Q: What does r²SCAN+SOC give for HfTiN(010) [Cmmm] (thickness t = 15.0 Å)?
A: The average DOS within approximately ±0.2 eV of the Fermi level is 0.688 states/eV per atom.

Task: estimate the WC result for a freestanding sheet of Ge2SbAlSe5 [P3m1] (1-layer).
Answer: calculated min. direct gap 0.768 eV

Task: estimate the HSE06@PBE result for CuPt-type In0.5Al0.5P(11-20) (thickness t = 8.1 Å).
Answer: calculated min. direct gap 2.420 eV
As measured, In0.5Al0.5P (alloy, F-43m) has a smallest direct gap of 2.61 eV (film, 6e+17 carriers per cm³, p-type cladding layer in laser structure, photoreflectance).

Task: estimate the vdW-DF-cx result for LaYO3(11-20) [P3m1] (thickness t = 7.6 Å).
Answer: ionization potential 4.30 eV

Q: What does r²SCAN give for TiVC2 [P4/mmm]?
A: The heat of formation is -0.80 eV/atom.

Task: estimate the GGA-PBEsol result for Nb(W) (site 1 of 2) in WSiC2 [P3m1] (1 out of 8).
Answer: substitution energy E_sub -0.76 eV

Task: estimate the GGA-PBEsol result for CaRuO3 [I4/mcm].
Answer: atomic volume 11.3 Å³ per atom
In experiments on CaRuO3 (Pnma), the volume is 11.29 Å³/atom (diffraction).

Q: What does vdW-DF give for a neutral O vacancy (site 3 of 4) in CaZrNb2O8 [C2] (24-atom cell)?
A: The calculated max. energy gap near E_F is 2.451 eV and the calculated ε(lowest unoccupied) − ε(highest occupied) is 0.568 eV.

Q: What does r²SCAN give for a sheet of rhombohedral CrCl3 [R-3] (2 layers)?
A: The ionization potential is 7.35 eV.

Task: estimate the LDA result for ordered Sn0.2Ge0.8Te [R3m].
Answer: heat of formation -0.10 eV/atom

Q: What does WC give for neutral Si(Pd) in PdNiSi4 [R-3m] (24-atom host supercell)?
A: The average DOS within approximately ±0.4 eV of the Fermi level is 0.312 states/eV per atom.

Q: What does r²SCAN give for Ba3Al2Si2(010) [Immm] (thickness t = 7.5 Å) (remark: doubtful: it includes the strain energy of another functional's geometry)?
A: The surface energy is 0.83 J/m^2.

Q: What does LDA give for a freestanding sheet of CdSiSeTe2 [R3m] (2-layer-thick film)?
A: The average DOS within approximately ±0.2 eV of the Fermi level is 0.360 states/eV per atom.

Task: estimate the LDA result for CuAl3(111) [Pm-3m] (thickness t = 4.5 Å).
Answer: calculated band-gap energy 0.00 eV

Q: What does PET-OMat-S (machine-learned potential) give for Ru3TiAl2 [P-3m1]?
A: The heat of formation is -0.71 eV/atom.

Task: estimate the r²SCAN result for MoAs2(100) [C2/m] (thickness t = 4.0 Å).
Answer: average DOS within approximately ±0.2 eV of the Fermi level 0.629 states/eV per atom

Q: What does LDA give for ordered Mg0.25Zn0.75O(11-20) [P3m1] (thickness t = 4.8 Å)?
A: The ionization potential is 6.06 eV.

Q: What does GGA-PBE give for rock-salt SnTe(001) (thickness t = 19.2 Å)?
A: The ionization potential is 4.13 eV.

Q: What does WC give for neutral V(Ti) in TaTiB4 [P6/mmm] (24-atom host supercell)?
A: The average DOS within approximately ±0.4 eV of the Fermi level is 0.158 states/eV per atom.

Task: estimate the PET-OMAD-S (machine-learned potential) result for a freestanding sheet of Si3AsP2.
Answer: ΔE_mix vs. isostructural 2D SiP and 2D SiAs 3.729 meV atom⁻¹

Q: What does GGA-PBE give for Ga(Al) in 2H-CuAlO2 (1 out of 8)?
A: The lattice parameter a is 2.900 Å, the cell parameter along the c axis is 11.43 Å, the average of the 6 shortest interatomic distances from the doping site is 1.992 Å and the ΔV_atom/V_atom is 1.447 %.

Q: What does optB88-vdW give for a neutral Se vacancy in PdSe2 [Pbca] (24-atom cell)?
A: The average DOS within approximately ±0.4 eV of the Fermi level is 0.582 states/eV per atom.

Task: estimate the revPBE result for Ni(001) (thickness t = 5.2 Å).
Answer: electron work function 4.77 eV
When it is measured, the work function is 5.22 eV ((001) face).

Task: estimate the GGA-PBEsol result for TlBiSeTe(11-20) [R3m] (thickness t = 6.6 Å).
Answer: average nearest-neighbour interatomic distance 2.829 Å, slab thickness d between the centres of the outermost atoms 4.471 Å and shortest interatomic distance 2.770 Å